Simulation summary

paramontroseite VO2 (Pnma), +2% uniaxial strain along [001] | PBEsol | atomic volume 11 Å³/atom [lab value: unstrained VO2 (Pnma): volume = 11.21 Å³/atom (diffraction)]